Simulation summary

YCu2GeP (I4mm, No. 107) (lattice fixed to that of YRu2GeP) was studied in DFT (r2SCAN) (remark: doubtful), where its average DOS within approximately ±0.2 eV of the Fermi level equals 0.359 states/eV per atom. Cu2CrSiSe4 (Pmn2_1, No. 31) ((100)-plane biaxial strain: +1.2%) was studied in vdW-DF2, where its total magnetic moment per atom equals 0.50 μB per atom. Within MACE-MPA-0 (machine-learned potential), CePt2Zn3 (P6/mmm, No. 191) is found to have an elastic stiffness c44 of 44.44 GPa, a Hill-averaged Poisson ratio of 0.322, a longitudinal acoustic velocity (polycrystalline average) of 3.881 km s⁻¹, a transverse wave speed cT in a polycrystalline solid of 1.990 km s⁻¹ and a Debye temperature ΘD from the average sound velocity of 254.0 K. MnMo7 (P4/mmm) was studied in DFT (r2SCAN), where its average DOS within approximately ±0.2 eV of the Fermi level equals 0.655 states/eV per atom, its spin polarization ratio near the Fermi energy equals 23.04 % and its largest single-site spin moment (m_max) equals 2.941 Bohr magnetons. Within PET-OMat-S (machine-learned potential), NbRu5CoAl5 (I-4m2, No. 119) is found to have an E_f of -0.63 eV/atom. Within MS1, LaMn2SiN (Cmcm, No. 63) is found to have an average volume per atom of 15.7 A^3/atom. Within DFT (r2SCAN), D019 Fe3Ga (P63/mmc) (+1% uniaxial strain along [0001]) is found to have an average DOS within approximately ±0.2 eV of the Fermi level of 0.490 states/eV per atom, a spin polarization ratio near the Fermi energy of -32.06 % and a largest single-site spin moment (m_max) of 2.521 Bohr magnetons. Experimentally, unstrained Fe3Ga (Fm-3m) has an ordered moment of 2.18 μB (for Fe, 298 K, site D). MnPd8 (I4/mmm) (spins alternating (001) planes) was studied in DFT (r2SCAN) (remark: doubtful), where its total energy relative to the ferromagnetically initialized calculation equals 46.02 meV per Mn atom. ordered Cs0.5Rb0.5CdSb0.5P0.5 (P-3m1, No. 164) was studied in DFT (PBEsol), where its average volume per atom equals 34.5 A^3/atom. MnPtNi2 (P4/mmm) was studied in DFT (PBEsol), where its E_f equals -0.21 eV/atom. 4H-tin disulfide (P6_3mc, No. 186) (pressure: 2 GPa) was studied in DFT (LDA), where its computed E_gap equals 0.84 eV. When SnS2 (4-layer polytype, P63mc) at ambient pressure is measured, the band gap is 2.22 eV (optical absorption). bcc ruthenium was studied in EAM (force field), where its total energy with respect to the face-centered cubic phase equals 64.13 meV per atom. Within mBEEF, TiAl4 (I4/m, No. 87) is found to have an average DOS within approximately ±0.2 eV of the Fermi level of 0.605 states/eV per atom. PtTiNb2S8 (P3m1, No. 156) (pressure: 1.5 GPa) was studied in HSE06+D3(BJ), where its computed E_gap equals 0.00 eV. UHg2 (P6/mmm, No. 191) (biaxially strained by +3.6% in the (0001) plane, cell otherwise fixed) was studied in DFT (LDA), where its total magnetic moment per atom equals 1.05 μB per atom. MnCdAl2 (I4/mmm) was studied in DFT (LDA) (remark: not the ground state), where its MAE per unit volume (positive for easy-axis anisotropy) equals 0.103 MJ/m³, its orbital moment m_orb of the most strongly magnetic element equals 0.043 Bohr magnetons and its Hill-averaged Poisson ratio equals 0.284. Within hybrid DFT (HSE06), C15 PuPt2 is found to have a total magnetic moment per atom of 1.74 μB per atom. Au2Pb3 (P6_3/mmc, No. 194) ((0001)-plane biaxial strain: +0.5%) was studied in DFT (r2SCAN), where its average DOS within approximately ±0.2 eV of the Fermi level equals 0.482 states/eV per atom, its strain-induced change in total energy equals 0.200 meV per atom and its mean in-plane stress σ∥ (positive = tensile) equals 0.217 GPa. urea (CH4N2O) (P-42_1m, No. 113) (pressure: 4 GPa) was studied in r2SCAN+D3(BJ), where its computed lowest direct bandgap equals 5.811 eV. Experimentally, CH4N2O (P-421m) at ambient pressure has an optical gap of 6.18 eV (optical data). Within hybrid DFT (HSE06), MoPd7 (I4/mmm, No. 139) is found to have a computed E_gap of 0.00 eV. SrMn3O4 (Cmmm, No. 65) was studied in hybrid DFT (HSE06), where its largest single-site spin moment (m_max) equals 4.218 Bohr magnetons. Within PET-MAD-S 1.6 (machine-learned potential), TiWPt2Al4 (Pmm2, No. 25) is found to have a lowest ω_opt(Γ) (< 0 if imaginary) of 47.73 1/cm. ZnTiN2 (zinc titanium nitride) (I4_1/amd, No. 141) was studied in DFT (r2SCAN), where its E_f equals -0.97 eV/atom. Within DFT (PBEsol), Ag2ZnSiO4 (Pc, No. 7) (remark: doubtful) is found to have a hole eff. mass (directional harmonic avg.) of 3.270 m_e.